Computed values

Q: What does MACE-MPA-0 (machine-learned potential) give for YAg3C (space group Pm-3m) (remark: without LO-TO splitting)?
A: The ω_max(Γ) is 304 cm^-1.

Q: What does SevenNet-0+D3(BJ) (machine-learned potential) give for ordered WS1.5Se0.5 (space group P-3m1) (remark: without LO-TO splitting)?
A: The ω_max(Γ) is 404 cm^-1.

Task: estimate the PET-OMat-S+D3(BJ) (machine-learned potential) result for CdHgZnSe3 (space group P3m1) (remark: without LO-TO splitting).
Answer: ω_max(Γ) 222 cm^-1

Task: estimate the PET-OMAD-S (machine-learned potential) result for SnGe2S3 (space group Cm) (remark: doubtful: it relaxed to a cell whose proportions differ from the given one's by over 8%; without LO-TO splitting).
Answer: ω_max(Γ) 248 cm^-1

Q: What does DFT-PBE give for V3Ir (space group Pm-3n) (on the lattice of Ti3Ir) (remark: without LO-TO splitting)?
A: The ω_max(Γ) is 253 cm^-1.

When InAs (P63mc) is measured, the highest zone-centre phonon is 217.2 cm⁻¹ (nanostructure, 78 K, Raman scattering).
Q: What does DFT-r2SCAN give for wurtzite InAs (remark: without LO-TO splitting)?
A: The ω_max(Γ) is 212 cm^-1.

Q: What does PBE+D3(BJ) give for ordered ZnSe0.5S0.5 (space group P-4m2) (+2% biaxial strain in the (001) plane, other dimensions held) (remark: without LO-TO splitting)?
A: The ω_max(Γ) is 271 cm^-1.

As measured, HfO2 (P21/c) has a highest zone-centre phonon of 773 cm⁻¹ (Raman scattering).
Task: estimate the DFT-PBE result for cubic HfO2 (space group Fm-3m) (remark: without LO-TO splitting).
Answer: ω_max(Γ) 572 cm^-1

Q: What does GFN1-xTB (tight binding) give for In3BN4 (space group Pm) (remark: without LO-TO splitting)?
A: The ω_max(Γ) is 894 cm^-1.

Task: estimate the MACE-MPA-0 (machine-learned potential) result for GdGa3O6 (space group C2/m) (remark: without LO-TO splitting).
Answer: ω_max(Γ) 718 cm^-1

Task: estimate the DFT-PBEsol result for Cd2AsCl (space group R3m) (+1.6% biaxial strain in the (0001) plane) (remark: without LO-TO splitting).
Answer: ω_max(Γ) 200 cm^-1

Task: estimate the SevenNet-l3i5 (machine-learned potential) result for PtPdSi (space group P-62m) (-1% biaxial strain in the (0001) plane) (remark: without LO-TO splitting).
Answer: ω_max(Γ) 363 cm^-1

Q: What does MACE-MPA-0+D3(BJ) (machine-learned potential) give for ordered Al0.5InGa0.5O3 (space group R3) (remark: without LO-TO splitting)?
A: The ω_max(Γ) is 650 cm^-1.

Q: What does DFT-PBEsol give for monoclinic NaOH (-1% biaxial strain in the (001) plane) (remark: without LO-TO splitting)?
A: The ω_max(Γ) is 3674 cm^-1.

Task: estimate the DFT-PBEsol result for LuScO3 (space group P3m1) (remark: without LO-TO splitting).
Answer: ω_max(Γ) 550 cm^-1

Task: estimate the DFT-r2SCAN result for a 2D form of ordered GaSe0.5S0.5 (remark: without LO-TO splitting).
Answer: ω_max(Γ) 349 cm^-1

Task: estimate the DFT-PBE result for RuCuAl (space group F-43m) (remark: without LO-TO splitting).
Answer: ω_max(Γ) 262 cm^-1

Experimentally, RbI (Fm-3m) has a highest zone-centre phonon of 76 cm⁻¹ (film, far-infrared transmission).
Q: What does revPBE give for RbI (space group Fm-3m) (on the lattice of RbBr) (remark: without LO-TO splitting)?
A: The ω_max(Γ) is 86 cm^-1.

Q: What does DFT-PBE give for CuAu-I-type GaSb0.5As0.5 (+1% biaxial strain in the (001) plane) (remark: without LO-TO splitting)?
A: The ω_max(Γ) is 220 cm^-1.

Q: What does MACE-MPA-0 (machine-learned potential) give for RuIrNiSi6 (space group P3m1) (remark: without LO-TO splitting)?
A: The ω_max(Γ) is 344 cm^-1.

Task: estimate the DFT (LDA) result for CdSiNCl (space group P3m1) (remark: without LO-TO splitting).
Answer: ω_max(Γ) 985 cm^-1

Q: What does MACE-MPA-0 (machine-learned potential) give for TaNb2TiC3 (space group R3m) (remark: without LO-TO splitting)?
A: The ω_max(Γ) is 637 cm^-1.

Q: What does DFT-PBEsol give for a 2D form of ordered W0.5Mo0.5Te2 (+2.4% biaxial strain in its plane) (remark: without LO-TO splitting)?
A: The ω_max(Γ) is 282 cm^-1.

Task: estimate the PET-OMat-S (machine-learned potential) result for Ru2Cu (space group Fm-3m) (on the lattice of Al2Cu) (remark: without LO-TO splitting).
Answer: ω_max(Γ) 255 cm^-1